Simulation summary

Within hybrid DFT (HSE06), Cu2BeGeSe3S in Cm, no. 8 is found to have a theoretical E_gap of 0.9 eV.
Within hybrid DFT (HSE06), MnTiF6 in Fm-3m (-2% uniaxial strain along [111]) is found to have a theoretical E_gap of 4.0 eV.
Within hybrid DFT (HSE06), Hg2LiBSe4 in I-4, no. 82 ((001) biaxial strain, ε∥ = +3%, ε⊥ = 0) is found to have a theoretical E_gap of 1.3 eV.
beta′-MoO3 in P21/c (-2% biaxial strain in the (001) plane) was studied in AK13, where its theoretical E_gap equals 1.8 eV. In experiments on unstrained MoO3 (Pnma), the band gap is 2.9 eV (crystalline).
Within HSEsol, Si7C5 in P31m, no. 157 is found to have a theoretical E_gap of 2.2 eV.
Within DFT (r2SCAN), ZrSi2C3 in Imm2, no. 44 (uniaxially strained by -1.5% along [010]) is found to have a theoretical E_gap of 0.7 eV.
CaSrGe2Se4 in P2/m, no. 10 was studied in DD-r²SCANH, where its theoretical E_gap equals 2.1 eV.
Within vdW-DF, SnCaCu2SSe3 in Cm, no. 8 is found to have a theoretical E_gap of 0.6 eV.
Within hybrid DFT (HSE06), AlGaCu2Zr2 in P-6m2, no. 187 is found to have a theoretical E_gap of 0.0 eV.
Within hybrid DFT (HSE06), Ga2Na2SSe3 in C2, no. 5 is found to have a theoretical E_gap of 3.0 eV.
Al4HgSb4S in R3m, no. 160 was studied in WC, where its theoretical E_gap equals 0.4 eV.
Within DD-PBE0, wurtzite magnesium selenide is found to have a theoretical E_gap of 4.1 eV. When MgSe (zinc blende, F-43m) is measured, the band gap is 4.05 eV (300 K).
Ge3Si11 in R3m, no. 160 was studied in SOGGA11-X, where its theoretical E_gap equals 2.8 eV.
TaSc2LiO6 in R3, no. 146 was studied in QSGW, where its theoretical E_gap equals 7.7 eV.
Within hybrid DFT (HSE06), PbO2 in Pnnm (at 1.5 GPa) is found to have a theoretical E_gap of 0.4 eV. When PbO2 (β, P42/mnm) at ambient pressure is measured, the optical gap is 1.7 eV.
Within DFT (PBEsol), half-Heusler LiMgP in F-43m is found to have a theoretical E_gap of 1.4 eV. When it is measured, the band gap is 2.3 eV (cubic MgAgAs type (C1b, half-Heusler), powder, 300 K, UV-Vis diffuse reflectance).
Co4MoTi5 in P4/mmm, no. 123 was studied in r²SCAN+rVV10, where its theoretical E_gap equals 0.0 eV.
Within r²SCAN+rVV10, Ca2PbSnO6 in P21/c is found to have a theoretical E_gap of 2.1 eV.
MoV in Imma, no. 74 was studied in hybrid DFT (HSE06), where its theoretical E_gap equals 0.0 eV.
PbLaSbO6 in P312, no. 149 (P = 15 GPa) was studied in hybrid DFT (HSE06), where its theoretical E_gap equals 4.1 eV.
Within DD-PBE0, potassium sodium hexafluorosilicate in P312, no. 149 is found to have a theoretical E_gap of 14.1 eV.
Within hybrid DFT (HSE06), Zn3Be2Se5 in R3m, no. 160 is found to have a theoretical E_gap of 3.0 eV.
Within DFT (PBEsol), zinc(II) oxide in P3m1, no. 156 is found to have a theoretical E_gap of 0.7 eV. Measurements on ZnO (phase not stated) find a band gap of 3.2 eV (near room temperature).
Mg2CdZnO4 in P-4m2 (+0.5% uniaxial strain along [001]) was studied in BLYP, where its theoretical E_gap equals 1.4 eV.
Within HSE12, SnAg2GeAs2 in P1, no. 1 is found to have a theoretical E_gap of 0.0 eV.
Within hybrid DFT (HSE06), TaNbMo in Imma is found to have a theoretical E_gap of 0.0 eV.
ZnBeSe2 in P3m1, no. 156 (uniaxially strained by -1.5% along [0001]) was studied in hybrid DFT (HSE06), where its theoretical E_gap equals 3.5 eV.
beta-boron trioxide was studied in r²SCANh, where its theoretical E_gap equals 10.3 eV. Measurements on B2O3 (phase not stated) find a band gap of 9.0 eV.
Within QSGW, 1T-SnSe2 in P-3m1 (+1.5% uniaxial strain along [1-100]) is found to have a theoretical E_gap of 1.5 eV. Measurements on SnSe2 (P-3m1) find a band gap of 1.0 eV (n-type).
KLaO2 in R-3m (at 2.5 GPa) was studied in AM05, where its theoretical E_gap equals 3.8 eV.
Zn2HgBeS4 in R3m, no. 160 (uniaxially strained by +0.75% along [1-100]) was studied in hybrid DFT (HSE06), where its theoretical E_gap equals 2.0 eV.
Within r²SCAN+SOC, BaLaIr2Ge6 in Amm2 is found to have a theoretical E_gap of 0.0 eV.